Computed values

CHGNet 0.3.0 (machine-learned potential) run on Pd2Cl5F3 in No. 8, ε_biax = -1.2% in the (001) plane (remark: without LO-TO splitting) finished: highest Γ-point phonon frequency = 494 cm⁻¹
PBEsol run on SrIn2SnO6 in R-3 finished: formation energy = -1.9 eV atom⁻¹
r2SCAN+rVV10 run on MgSbO2F in No. 11, +2% strain along [001], no Poisson relaxation finished: strain energy = 2.417 meV/atom, uniaxial stress (+ tensile, − compressive) = 2.911 GPa
SevenNet-0 (machine-learned potential) run on NbHf3N4 in No. 25 finished: atomic volume = 12 Å³ per atom
r2SCAN+D3(BJ) run on Ga2Al2GeSb2Te in No. 5 finished: atomic volume = 28 Å³ per atom
PBEsol run on lanthanum niobate (LaNbO4) in No. 141 finished: formation energy = -3.1 eV atom⁻¹
HSE06 run on potassium hexafluoroplatinate(IV) (K2PtF6) in No. 225 finished: formation energy = -2.2 eV atom⁻¹; vs observed: K2PtF6 (P-3m1): formation enthalpy -2055 kJ/mol (at 298 K, by solution calorimetry)
r2SCAN run on YInSc2N4 in No. 8 finished: calculated smallest valence-to-conduction band gap at the same k-point = 1.791 eV
vdW-DF-cx run on La4Te3SeS3 in No. 5, at the lattice parameters of Y4Te3SeS3 finished: calculated electronic band gap = 1.0 eV
PBEsol run on InCuAg2 in No. 216 finished: atomic volume = 17 Å³ per atom
r2SCAN+rVV10 run on MoCrV10 in No. 12 finished: atomic volume = 13 Å³ per atom
PET-OMAD-S (machine-learned potential) run on ZnCdSeTe in No. 24, P = 8 GPa finished: atomic volume = 25 Å³ per atom